{"compound": "CrOCl", "space_group": "Pmmn", "method": "B3LYP", "remark": "it relaxed far from the starting structure", "ΔHf [eV/atom]": -2.0, "expt.": "formation enthalpy -139 kcal/mol"}
{"compound": "clathrate-I Ba4Au3Ge20", "method": "AM05", "ΔHf [eV/atom]": -0.3}
{"compound": "isoferroplatinum (FePt3)", "method": "r2SCAN+rVV10, corrected for spin-orbit coupling", "ΔHf [eV/atom]": -0.3, "expt.": "formation enthalpy -82.6 kJ/mol (give or take 0.024)"}
{"compound": "PbCl2-type BaI2", "method": "vdW-DF3-opt2", "ΔHf [eV/atom]": -1.9, "expt.": "formation enthalpy -605.4 kJ/mol (C23, 298 K)"}
{"compound": "Cs2Hg3S4", "space_group": "Ibam", "method": "HSE06, corrected for spin-orbit coupling", "ΔHf [eV/atom]": -0.7}
{"compound": "β-PbO2", "space_group": "P42/mnm", "method": "rVV10", "ΔHf [eV/atom]": -1.0, "expt.": "formation enthalpy -274.6 kJ/mol (298 K)"}
{"compound": "alpha-Dy2S3", "method": "HSE06+D3", "ΔHf [eV/atom]": -2.5}
{"compound": "V6O13", "space_group": "C2/m", "method": "PBE+D3", "ΔHf [eV/atom]": -2.3, "expt.": "formation enthalpy -1062 kcal/mol (298 K)"}
{"compound": "Ba4Ge3S9Cl2", "space_group": "P63", "method": "BEEF-vdW", "ΔHf [eV/atom]": -1.5}
{"compound": "spinel CdIn2O4", "space_group": "Fd-3m", "method": "vdW-DF-cx", "ΔHf [eV/atom]": -1.5}
{"compound": "C15 HfV2", "space_group": "Fd-3m", "method": "RPBE", "ΔHf [eV/atom]": 0.0}
{"compound": "AlSb", "method": "BEEF-vdW, with its ensemble's spread", "ΔHf [eV/atom]": -0.2, "expt.": "formation enthalpy -50.2 kJ/mol (cubic, 298 K)"}
{"compound": "In4Te3", "space_group": "Pnnm", "method": "r²SCAN", "ΔHf [eV/atom]": -0.4, "expt.": "formation enthalpy -235.5 kJ/mol (powder, 298.15 K, bomb calorimetry of the reaction with Te to InTe)"}
{"compound": "Ti4Ni2O", "space_group": "Fd-3m", "method": "r2SCAN+rVV10", "ΔHf [eV/atom]": -1.2}
{"compound": "IrSe2", "space_group": "Pnma", "method": "OFR2", "ΔHf [eV/atom]": -0.4}
{"compound": "AuCu3-type YPt3", "method": "PET-OMat (a learned potential that was trained on PBE), at its own relaxed structure and not DFT's", "ΔHf [eV/atom]": -1.0, "expt.": "formation enthalpy -348 kJ/mol (give or take 0.021, by direct synthesis calorimetry)"}
{"compound": "calcite-type VBO3", "method": "r2SCAN+D3", "ΔHf [eV/atom]": -2.6}
{"compound": "YbIn3", "space_group": "Pm-3m", "method": "PBE+D3", "ΔHf [eV/atom]": -0.4}
{"compound": "γ-LiAlO2", "method": "r2SCAN0", "ΔHf [eV/atom]": -3.0, "expt.": "formation enthalpy -1190 kJ/mol, or -3.08 eV/atom (298 K, Kubaschewski's thermochemical tables)"}
{"compound": "B2 RhGa", "method": "LDA", "ΔHf [eV/atom]": -0.7, "expt.": "formation enthalpy -146.4 kJ/mol (powder, high-temperature direct synthesis calorimetry)"}
{"compound": "monoclinic Cu2SnS3", "method": "PBE+D3", "ΔHf [eV/atom]": -0.3, "expt.": "formation enthalpy -263.8 kJ/mol (powder, measured enthalpy of 2CuS + SnS reaction)"}
{"compound": "Li2In2SiS6", "space_group": "Cc", "method": "PBEsol", "ΔHf [eV/atom]": -0.9}
{"compound": "Hg3AsS4Br", "space_group": "P63mc", "method": "BLYP", "remark": "it relaxed far from the starting structure", "ΔHf [eV/atom]": -0.1}
{"compound": "InF3", "space_group": "R-3c", "method": "HSE06+D3", "ΔHf [eV/atom]": -2.6, "expt.": "formation enthalpy -1189.9 kJ/mol (298 K)"}
{"compound": "PtPb", "space_group": "P63/mmc", "method": "PBE", "ΔHf [eV/atom]": -0.2, "expt.": "formation enthalpy -69 kJ/mol (give or take 0.034, by direct synthesis calorimetry)"}
{"compound": "Li2In2GeS6", "space_group": "Cc", "method": "LAK", "ΔHf [eV/atom]": -1.0}
{"compound": "TlBiTe2", "space_group": "R-3m", "method": "rVV10", "ΔHf [eV/atom]": -0.3}
{"compound": "pyrite-type SiAs2", "space_group": "Pa-3", "method": "vdW-DF3-opt2", "ΔHf [eV/atom]": 0.0, "expt.": "SiAs2 (Pbam): formation enthalpy -11.1 kJ/mol (298 K, direct synthesis drop calorimetry)"}
{"compound": "B2 NiAl", "method": "LAK", "ΔHf [eV/atom]": -0.6, "expt.": "formation enthalpy -28.3 kcal/mol, or -0.614 eV/atom (CsCl type, 298 K)"}
{"compound": "cementite-type Pd3Si", "method": "PBE", "ΔHf [eV/atom]": -0.6, "expt.": "formation enthalpy -253 kJ/mol (298 K)"}
{"compound": "HgSb4S8", "space_group": "C2/c", "method": "BEEF-vdW", "ΔHf [eV/atom]": -0.2}
{"compound": "Bi2CdS4", "space_group": "C2/m", "method": "HSEsol", "ΔHf [eV/atom]": -0.5}